beta′-AgZn
functional: DFT-r2SCAN
mean atomic volume: 15.5 Å^3/atom
measured: volume = 15.72 Å³/atom (diffraction)

tetragonal Li4RhH4 (I4/m, tetragonal)
functional: SevenNet-0 (machine-learned potential)
remark: doubtful: it relaxed to a cell whose proportions differ from the given one's by over 8%
mean atomic volume: 9.1 Å^3/atom
measured: volume = 9.18 Å³/atom (diffraction)

monoclinic Sb4SeTe5 (C2/m, monoclinic)
functional: r2SCAN+D3(BJ)
mean atomic volume: 31.8 Å^3/atom

orthorhombic GaAl2P3 (Imm2, orthorhombic)
functional: PET-OMAD-S+D3(BJ) (machine-learned potential)
mean atomic volume: 19.8 Å^3/atom

orthorhombic PtSn4 (Ccce, orthorhombic)
functional: PET-OMat-S (machine-learned potential)
mean atomic volume: 24.8 Å^3/atom
measured: volume = 23.39 Å³/atom (diffraction)

monoclinic BiSbSe3 (C2/m, monoclinic)
functional: PBE+D3(BJ)
mean atomic volume: 27.1 Å^3/atom

zinc-blende SiGe
functional: DFT-PBE
mean atomic volume: 21.9 Å^3/atom

orthorhombic CaTi2O4 (Cmcm, orthorhombic)
functional: MACE-MPA-0 (machine-learned potential)
mean atomic volume: 11.0 Å^3/atom
measured: volume = 10.87 Å³/atom (diffraction)